Calculated properties

Calculations on PBrO4 [I-4, tetragonal] with r²SCAN yield a rigidity modulus of 35 GPa and a Young's modulus of elasticity of 87 GPa.

Calculations on Nb3NiSi2 [I4/mcm, tetragonal] with r²SCAN yield a magnetic moment per atom of 0.00 μB per atom.

Calculations on the (0001) surface of MgZnBi [P-3m1] with r²SCAN+rVV10 yield a work function φ of 4.17 eV.

Calculations on BiCo2GaO5 [Pbca] with r²SCAN+U+rVV10 yield a formation energy from the elements of -1.49 eV/atom.

With r²SCAN+rVV10, we obtain for the (100) surface of LaTaON2 [Ima2] a γ_surf of 1.76 J/m2.

With r²SCAN, we obtain for Cr6Ru [I4/mmm, tetragonal] a maximum local magnetic moment of 2.43 μB, a saturation magnetization of 0.00 T and a magnitude of the spin polarization at the Fermi level of 0.00 %.

Calculations on AsSe2 [P21] with r²SCAN+rVV10 yield a density of 4.96 g/cm3 and an energy of cohesion of 2.92 eV/atom.

Calculations on HfWN3 [Pnma, orthorhombic] with r²SCAN yield a magnetic moment per atom of 0.00 μB per atom.

Calculations on Cu3P [P63cm] with r²SCAN+rVV10 yield a V/N of 12.1 Å3/atom. When Cu3P (P63cm) is measured, the volume is 12.61 Å³/atom (diffraction).

Calculations on In3As4F9 [R-3m, rhombohedral] (start: HSE06) with G0W0@HSE06 yield a lowest direct HSE06+G0W0 bandgap of 2.35 eV and a minimum direct gap minus fundamental gap (G0W0 on HSE06) of 0.00 eV.

Calculations on Al2W3N6 [Cmcm] with r²SCAN yield a density of 9.91 g/cm3, a decomposition energy ΔEd (compound minus competing phases) of 99 meV per atom and an energy of cohesion of 6.31 eV/atom.

Calculations on the (010) face of LuScVFe3 [Cmc2_1, orthorhombic] with r²SCAN yield a γ_surf of 1.83 J/m2.